* GaAl2N3 in Imm2, No. 44: DFT-PBEsol lowest zone-centre optic mode frequency (negative when imaginary) 210.7 1/cm, average ε∞ 5.011, directionally averaged long-wavelength refractive index 2.239 [observed: GaAl2N3 (alloy, P63mc): refractive index 2.211 (film, along c, prism coupling at 632.8 nm)]
* SrPd2SiAs in I4mm, No. 107: PET-OMAD-S (machine-learned potential) bulk modulus K 97 GPa
* Pb4SSeTe2 in R3m, No. 160: r2SCAN0 calculated minimum direct band gap 2.698 eV
* Mg2NiO3 in Immm: PBE0-1/3 average volume per atom 9 Å3/atom
* CuAg2C3N3S3 in Cm, No. 8, +2.4% equibiaxial strain in (001): DFT (LDA) elastic strain energy 3.739 meV per atom, average in-plane stress (tensile positive) 1.292 GPa
* LaCu2Zn3 in P6/mmm, No. 191: DFT (r2SCAN) phonon-limited in-plane resistivity ρab at room temperature 20.14 μΩ-cm, phonon-induced electrical resistivity in the c direction at room temperature 16.57 μΩ-cm, λ 0.430, mean free path of electrons at room temperature 6.794 nm
* In3Ga2P4Sb in R3m, No. 160, +1.6% equibiaxial strain in (0001): hybrid DFT (HSE06) calculated bandgap energy 0.0 eV
* CsRbNaIrCl6 in F-43m, No. 216: WC harmonic average of the effective mass of holes over crystal directions 2.453 m0
* Sn6Si5Ge in Cm, No. 8: DFT (r2SCAN) average bond length from Ge to its 4 closest atoms 2.522 Å, average bond length from Si to its 4 closest atoms 2.538 Å
* ordered Ga0.4Al0.6As in Cm, No. 8: DFT-PBEsol minimum first-shell coordination distance d_min of As 2.451 Å, distance from As to its farthest first-shell neighbor 2.459 Å
* In2Al3As5 in R-3m: DFT-PBEsol ΔEf -0.2 eV per atom
* K2Ag2TiSe4 in C222: DFT-PBEsol total (electronic + ionic) dielectric constant 12